First-principles data

When delta′-niobium mononitride (P6₃/mmc, hexagonal) (+1.5% uniaxial strain along [11-20]) is calculated with optPBE-vdW, the V/N is 10.9 Å3/atom. Measurements on unstrained NbN (P63/mmc) find a volume of 10.55 Å³/atom (diffraction).
We ran r²SCAN on ordered In₀.₂Ga₀.₈P₀.₆Sb₀.₄ (Imm2, orthorhombic) and found that its theoretical band gap is 0.33 eV.
We ran GGA-PBEsol on In₄NSb₃ (I4̄2m, tetragonal) and found that its compression modulus is 55 GPa.
We ran DFT-LDA on MgMnRh₂ intermetallic (Fm3̄m, cubic) (on the lattice of MgTaRh2) and found that its magnetic moment is 0.94 μ_B/atom.
We ran r2SCAN+D3(BJ) on ordered Ga₀.₂₅Al₀.₇₅P₀.₇₅As₀.₂₅ (P3m1, trigonal) and found that its V/N is 20.9 Å3/atom.
We ran HSE12 on SnAu (R-3m) (remark: doubtful: it relaxed to a cell whose proportions differ from the given one's by over 8%) and found that its theoretical band gap is 0.00 eV. In the lab, SnAu (B8_1, P63/mmc) shows a band gap of 0 eV (a metal, no gap).
When Ca₄Pt₄AlCd intermetallic (Pmmm, orthorhombic) is calculated with PET-OMat-S (machine-learned potential), the V/N is 22.3 Å3/atom.
We ran HSE on minrecordite C₂CaO₆Zn and found that its theoretical minimum vertical band gap is 7.099 eV and its hole eff. mass (directional harmonic avg.) is 2.279 m_0.
We ran GGA-PBEsol on FeNbF6 (Fm-3m) and found that its D(E) averaged from about 0.2 eV below to about 0.2 eV above EF is 0.599 states/eV per atom, its spin polarization near the Fermi level is -100 % and its highest spin moment of any atom is 3.491 μB.
We ran HSE on Mg3CdSn2Se6 (P4mm) (remark: doubtful: it includes the strain energy of another functional's geometry) and found that its ΔEf is -0.62 eV per atom.
We ran r²SCAN on Ti2Mo2Ru (I4/mmm) (-1.2% uniaxial strain along [100]) and found that its lattice constant c is 15.76 Å, its ρ is 8.541 g/cm³, its average nearest-neighbor distance ⟨dNN⟩ is 2.658 Å, its shortest Ru–neighbor distance in the first coordination shell is 2.666 Å, its longest Ru–X distance (X = first-shell neighbor) is 2.666 Å and its mean lateral strain ε_lat is 0.269 %.
We ran HSE on C₄H₁₂F₄O₂Te₂Pb₂ (P1̄, triclinic) (at 4.5 GPa) and found that its theoretical band gap is 4.16 eV.
When CdRuNi₂C (cadmium ruthenium nickel carbide) (P4/mmm, tetragonal) is calculated with r²SCAN, the ΔEf is 0.04 eV per atom.
We ran DFT-LDA on CaGa₂Te₄ (calcium gallium telluride) (P4̄2m, tetragonal) and found that its CBM effective mass is 0.14 m_0.
When Nb₃MoN₄ (niobium molybdenum nitride) (P6̄m2, hexagonal) is calculated with GGA-PBEsol, the D(E) averaged from about 0.2 eV below to about 0.2 eV above EF is 0.268 states/eV per atom.
We ran GW (G0W0 from r2SCAN) on MoCl₆ (molybdenum chloride) (P3̄1m, trigonal) and found that its theoretical minimum vertical band gap is 2.737 eV.